First-principles data

Formula, Symmetry, Case, Method, Result, measured
MnCdO4, Imma, at 9 GPa, PBEsol, DOS near EF (about ±0.4 eV) 0.143 states/eV per atom; spin polarisation near the Fermi level -10.68 %; maximum spin magnetic moment on a single atom 2.613 Bohr magnetons, -
wurtzite InN, P63mc, -, GFN1-xTB (tight binding), Voigt–Reuss–Hill shear modulus 28.56 GPa; Hill-averaged Young's modulus 76.24 GPa; C11 118.7 GPa; C12 56.95 GPa; C13 52.31 GPa; C33 130.8 GPa, "C12 104 GPa (wurtzite, 300 K); InN (P63mc): C11 225 GPa (film, grazing-incidence inelastic x-ray scattering), C13 108 GPa (film, grazing-incidence inelastic x-ray scattering), C33 265 GPa (film, grazing-incidence inelastic x-ray scattering)"
lutetium tantalum oxide (LuTaO4), No. 119, lattice parameters set to ScTaO4 values, PBE, "mean nearest-neighbour (NN) spacing 1.988 Å; ⟨dNN⟩ (Lu site, 6-fold coordination) 2.158 Å", -
PdAs2, I4/mmm, +2.4% biaxial strain in the (001) plane, LDA (VWN), DOS near EF (about ±0.2 eV) 0.407 states/eV per atom; average Fermi velocity 7.936 10⁵ m/s, -